Computed values

Task: estimate the r2SCAN result for Si incorporated on the Al sublattice in Hf4AlN3 [P63/mmc] (25% Si).
Answer: N(E) within ~0.4 eV of EF 0.252 states/eV per atom

Task: estimate the MACE-MPA-0 (machine-learned potential) result for the (010) surface of InAl3As4 [Cm] (10.2 Å film).
Answer: specific surface energy 0.6 J/m2

Experimentally, AlTaO4 (Pbcn) has a volume of 10.06 Å³/atom (diffraction).
Q: What does r2SCAN give for alumotantite (aluminum tantalate)?
A: The volume per atom is 10 Å3/atom.

Q: What does MACE-MPA-0 (machine-learned potential) give for P substituting for S in Cd2SSe [P-4m2] (under +3% of biaxial strain in the (001) plane, 1 in 8)?
A: The substitutional energy is 1.4 eV.

Q: What does PBE give for Ag substituting for Zn in NaZnSb [P4/nmm] (1 in 8)?
A: The N(E) within ~0.4 eV of EF is 0.155 states/eV per atom.

Q: What does PBEsol give for nickel trialuminide [Cmmm]?
A: The lattice constant a is 5.200 Å, the unit-cell edge length b is 7.510 Å and the c-axis length is 2.847 Å.

Task: estimate the WC result for the (11-20) surface of Ge3SSeTe [P3m1] (7.9 Å film) (remark: doubtful: it includes the strain energy of another functional's geometry).
Answer: specific surface energy 0.4 J/m2

Q: What does r2SCAN give for the ScCoSi(010) surface [Pnma] (4.0 Å film)?
A: The N(E) within ~0.2 eV of EF is 0.881 states/eV per atom.

Task: estimate the PBEsol result for neutral interstitial H in chromium monosilicide [P213] (32-atom cell).
Answer: maximum atomic displacement in the host lattice 0.083 Å

Q: What does PBE give for K2MnS2 [Ibam]?
A: The calculated largest gap near EF is 0.827 eV and the calculated HOMO-LUMO gap is 0.827 eV.

Task: estimate the PBEsol result for a neutral Sn-on-Zr antisite (site 2 of 2) in Ca3Zr3Sn2C2 [P-4m2] (30-atom cell, from the pure elements).
Answer: formation enthalpy 1.7 eV

Task: estimate the PBEsol result for the AgIn(11-20) surface [P-6m2] (9.5 Å film).
Answer: calculated E_gap 0.0 eV

Task: estimate the r2SCAN result for the orthorhombic zinc monoarsenide(001) surface (7.6 Å film).
Answer: calculated lowest direct band-gap energy E_dir 1.261 eV

Q: What does PBEsol give for Cl incorporated on the O sublattice (site 3 of 3) in a sheet of SbAsO4 (1 in 16)?
A: The M_tot per cell is 1 Bohr magnetons and the largest local spin magnetic moment μ_spin is 0.234 Bohr magnetons.

Q: What does PET-OMat-S (machine-learned potential) give for Zr incorporated on the Hf sublattice (3-fold site) in η-Hf3N2 [R-3m] (1 in 21)?
A: The substitutional energy is 0.0 eV.

Q: What does PBE give for RbHgF3 [Pm-3m] (remark: doubtful)?
A: The calculated E_gap is 0.6 eV.